First-principles data

monoclinic IrU (space group P2$_{1}$/c) (+4.5% uniaxial strain along [010], other dimensions held) was studied in DFT (PBEsol), where its average nearest-neighbor distance equals 2.785 Å, its shortest U nearest-neighbour distance equals 2.771 Å and its maximum distance from U to its first-shell neighbors equals 3.063 Å.
Co2B (space group I4/mcm) (at 7.5 GPa) was studied in DFT (PBEsol), where its net magnetization equals 0.56 μB/atom. Measurements on Co2B (I4/mcm) at ambient pressure find a saturation moment per atom of 0.5222 μB (single crystal, easy-axis spontaneous magnetization from Arrott-Belov plots).
Within DFT (r2SCAN), KRbCd2Ir2Cl12 (space group C2) (+1% uniaxial strain along [100]) is found to have an atomic volume of 29.1 A^3/atom.
orthorhombic AuF$_{5}$Si$_{6}$ (space group Cmcm) was studied in rSCAN (remark: doubtful: it includes the strain energy of another functional's geometry), where its formation enthalpy equals -1.04 eV per atom.